First-principles data

cubic NiMoSi (F4̄3m, no. 216) was studied in PBEsol, where its cell volume per atom equals 14 Å3/atom.

Within r2SCAN, monoclinic WPb₂O₅ (C2/m, no. 12) is found to have a cell volume per atom of 17 Å3/atom.

HfTa2Nb3N6 (Pm) was studied in PBEsol, where its cell volume per atom equals 11 Å3/atom.

monoclinic ordered Mg₀.₆Zn₀.₄O (C2/m, no. 12) was studied in r2SCAN, where its cell volume per atom equals 9 Å3/atom.

Within PET-OMAD-S (machine-learned potential), orthorhombic GeSi₂N₄ (Imma, no. 74) is found to have a cell volume per atom of 9 Å3/atom.

Within PET-OMAD-S (machine-learned potential), monoclinic ordered CdSe₀.₂Te₀.₈ (Cm, no. 8) is found to have a cell volume per atom of 33 Å3/atom.

Within SevenNet-0 (machine-learned potential), orthorhombic VTa₂C₃ (Immm, no. 71) is found to have a cell volume per atom of 11 Å3/atom.

orthorhombic TiSi (Cmmm, no. 65) was studied in PET-OMat-S (machine-learned potential), where its cell volume per atom equals 15 Å3/atom.

Experiment gives Bi2S3 (Pnma) a volume of 25.11 Å³/atom (diffraction). Within r2SCAN, orthorhombic Bi₂S₃ is found to have a cell volume per atom of 26 Å3/atom.

cubic Hf₃N₄ (I4̄3d, no. 220) was studied in PET-OMat-S (machine-learned potential), where its cell volume per atom equals 16 Å3/atom.

Experimentally, Ge (Fd-3m) has a volume of 22.63 Å³/atom (diffraction). Ge-I was studied in PET-MAD-S 1.6 (machine-learned potential), where its cell volume per atom equals 23 Å3/atom.

trigonal Al₆As₂PSb₃ (P31m, no. 157) was studied in SevenNet-0+D3(BJ) (machine-learned potential), where its cell volume per atom equals 25 Å3/atom.

As measured, Ag (Fm-3m) has a volume of 17.05 Å³/atom (293 K, diffraction). Within PET-OMAD-S (machine-learned potential), cubic Ag (Fm3̄m, no. 225) is found to have a cell volume per atom of 17 Å3/atom.

Measurements on Al3Zr (I4/mmm) find a volume of 17.26 Å³/atom (diffraction). D023 Al₃Zr (I4/mmm, no. 139) was studied in SevenNet-l3i5 (machine-learned potential), where its cell volume per atom equals 17 Å3/atom.

As measured, CuAl (C2/m) has a volume of 14.03 Å³/atom (diffraction). Within PBEsol, eta2-CuAl is found to have a cell volume per atom of 14 Å3/atom.

orthorhombic TaVO₄ (Pmn2₁, no. 31) was studied in SevenNet-l3i5 (machine-learned potential), where its cell volume per atom equals 12 Å3/atom.